Simulation summary

1. rocksalt indium(II) telluride, -2% axial strain in the [001] direction: PW91 computed E_gap 0.00 eV [observed: unstrained InTe (tetragonal TlSe-type, I4/mcm): band gap = 0.4 eV (77 K, scanning tunnelling spectroscopy)]
2. thallium indium phosphide TlIn2P3 (I-4m2, tetragonal): HSE03 computed E_gap 0.37 eV
3. ZrSiC2 (R3m, rhombohedral): DFT (PBEsol) computed E_gap 0.94 eV
4. MoSeTe (R3m, rhombohedral): DFT (LDA) computed E_gap 0.53 eV
5. L12-ordered Fe3Pd, P = 3 GPa, initial space group P4/mmm: LAK computed E_gap 0.00 eV
6. c-boron nitride, +3% axial strain in the [111] direction: GW (G0W0@LDA) computed E_gap 6.20 eV [observed: unstrained BN (zinc blende, F-43m): band gap = 6.36 eV (8 K, luminescence excitation spectroscopy)]
7. HfS3 (P21/m), +4.5% biaxial strain in the (001) plane, other dimensions held: PBE0 computed E_gap 3.02 eV [observed: unstrained HfS3 (monoclinic P2_1/m, P21/m): band gap = 2.45 eV (single crystal, UV-VIS absorption)]
8. palladium platinum silicide PdPtSi2 (Pmc21, orthorhombic): DFT (PBE) computed E_gap 0.00 eV
9. HfSi3O8 (P2), +0.75% biaxial strain in the (001) plane: HSE06@PBE computed E_gap 6.62 eV
10. Cd4Mn2S3Se3 (P3m1, trigonal), constrained to the Cd4Zn2S3Se3 lattice: PBEsol0 computed E_gap 2.07 eV
11. Pb3STe2 (I4/mmm, tetragonal): DFT (r2SCAN) computed E_gap 0.57 eV
12. YB3O6 (Ibam): r2SCAN+SOC computed E_gap 5.64 eV
13. strontium hafnium zirconium oxide Sr2HfZrO6 (P21/c, monoclinic), +1.6% (001) biaxial strain: DFT (r2SCAN) computed E_gap 4.25 eV
14. Ge3Pb2C3 (P3m1, trigonal): RPBE computed E_gap 0.00 eV
15. CoFeNi2 (P4mm), +2% uniaxial strain along [001], other dimensions held: DFT (PBE) computed E_gap 0.00 eV
16. rutile niobium(IV) oxide: r2SCAN+rVV10 computed E_gap 0.00 eV [observed: NbO2 (I41/a): band gap = 0.88 eV]
17. magnesium lanthanum scandium oxide MgLaScO4 (I4mm, tetragonal), at p = 4 GPa: LAK computed E_gap 3.34 eV
18. barium copper tin oxide BaCuSnO4 (I4mm, tetragonal): revPBE computed E_gap 0.00 eV
19. SrSiN2 (P4/nmm): DFT (PBEsol) computed E_gap 0.00 eV [observed: SrSiN2 (P21/c): optical gap = 4.2 eV (roughly, at an unstated temperature)]
20. PbVO3 (P4mm), spins alternating (001) planes: hybrid DFT (HSE06) computed E_gap 2.61 eV
21. α-Sn2P2O7 (P21/c): PBE0@PBE computed E_gap 4.96 eV
22. tetragonal zirconium oxide, -1.5% axial strain in the [110] direction: DFT (PBEsol) computed E_gap 4.00 eV [observed: unstrained ZrO2 (tetragonal, P42/nmc): band gap = 5.8 eV]
23. PbSnSeTe (R3m, rhombohedral), at p = 1 GPa: HSE06@PBE (remark: doubtful: the gap is so narrow that the bands may be crossed or inverted) computed E_gap 0.02 eV
24. tungsten molybdenum nitride W6MoN7 (Cm, monoclinic), +0.5% axial strain in the [010] direction: DFT (PBE) computed E_gap 0.00 eV
25. tin vanadium selenide Sn2VSe6, freestanding sheet, +1.5% equibiaxial in-plane strain: DFT (r2SCAN) computed E_gap 0.00 eV
26. intermetallic Mn3Fe3Sn2 (P-6m2, hexagonal), +3% (0001) biaxial strain: DFT (PBE) computed E_gap 0.00 eV
27. sinoite (disilicon dinitride oxide), +2.4% (010) biaxial strain: DFT (PBEsol) computed E_gap 4.50 eV
28. tungsten molybdenum selenide WMoSe4, freestanding sheet, constrained to the WMoS4 lattice: DFT (PBE) computed E_gap 1.35 eV
29. barium strontium zirconium oxide BaSrZr2O6 (P4/mmm, tetragonal): DFT (r2SCAN) computed E_gap 3.79 eV
30. ZrHf2TaSi8 (C222), on the lattice of ZrTi2TaSi8: DFT (PBE) computed E_gap 0.00 eV
31. vanadium tantalum carbide VTaC2 (R-3m, rhombohedral): DFT (PBEsol) computed E_gap 0.00 eV
32. gallia (Ga2O3) (C2/c, monoclinic), constrained to the Al2O3 lattice: PBE0@PBE computed E_gap 5.23 eV [observed: unstrained Ga2O3 (C2/m): band gap = 4.9 eV (bulk)]